Calculated properties

Formula & Space group & System & Method & Remark & Result & experiment \\
\hline
gold(III) chloride & P2$_1$/c & under biaxial strain of +2.25% in the (001) plane & rev-vdW-DF2 & - & energy at which optical absorption first reaches 10 per micrometre 1.553 eV; reflectivity at 589 nm 26.27 %; real refractive index (589 nm) 2.154; imaginary refractive index (589 nm) 1.319; real refractive index (193 nm) 2.015; imaginary refractive index (193 nm) 0.242 & - \\
Zn2CrS4 & I-42m & - & hybrid DFT (HSE06) & - & theoretical E$_g$ 2.10 eV & - \\
ordered Hf$_{0.25}$Zr$_{0.75}$S$_{0.25}$Te$_{1.75}$ & P3m1 & external pressure of 6 GPa & DFT-LDA & - & N(E) within ~0.4 eV of E$_F$ 0.341 states/eV per atom & - \\
4Hb-tantalum disulfide & P6$_3$/mmc & - & HSE06+D3(BJ) & - & N(E) within ~0.4 eV of E$_F$ 0.407 states/eV per atom & - \\
Al1 Pd3 & P6$_3$/mmc & - & DFT (r2SCAN) & - & cell volume per atom 14.5 Å3/atom & - \\
InAl5PAs5 & P3m1 & - & DFT (r2SCAN) & - & orientationally averaged effective hole mass (harmonic average) 0.314 m0 & - \\
GaS & P-3m1 & - & MS2 & - & theoretical E$_g$ 2.01 eV & GaS (2H beta layered hexagonal, P63/mmc): band gap = 2.58 eV (300 K, optical absorption) \\
Ni2 Si2 Zr1 & I4/mmm & under biaxial strain of -2% in the (100) plane & DFT (r2SCAN) & - & N(E) within ~0.2 eV of E$_F$ 0.508 states/eV per atom; strain energy 11.44 meV atom⁻¹; average in-plane stress (σ$_{xx}$ + σ$_{yy}$)/2 (tensile > 0) -7.000 GPa & - \\
As1 Pd2 Te1 & P-6m2 & - & DFT (PBEsol) & - & N(E) within ~0.2 eV of E$_F$ 0.533 states/eV per atom; average Fermi velocity 5.865 10⁵ m/s; polycrystalline shear modulus in the Voigt-Reuss-Hill approximation 22.48 GPa; E$_{Hill}$ 63.70 GPa; C11 155.9 GPa; C12 123.0 GPa & - \\
Au2 Se3 Si1 & Cmc2$_1$ & - & DFT (PBEsol) & - & lowest zone-center optical phonon frequency (negative if imaginary) 29.39 1/cm & - \\
chlorine & Cmce & external pressure of 6 GPa & PET-OMAD-S+D3(BJ) (machine-learned potential) & without LO-TO splitting & highest phonon wavenumber at q = 0 (without LO–TO splitting) 460 1/cm & Cl (Cmce) at ambient pressure: highest zone-centre phonon = 539 cm⁻¹ (Raman spectroscopy) \\
copper germanate & R3c & - & MACE-MPA-0 (machine-learned potential) & - & bulk modulus K 177 GPa & CuGeO3 (Pmma): bulk modulus = 40 GPa \\